At the PBE level, URu2Si2 [I4/mmm] shows an average volume per atom of 16.5 Å³ per atom. In experiments on URu2Si2 (I4/mmm), the volume is 16.40 Å³/atom (diffraction).

At the PBE level, EuPtIn [Pnma] shows a net magnetization of 0.00 μB/atom.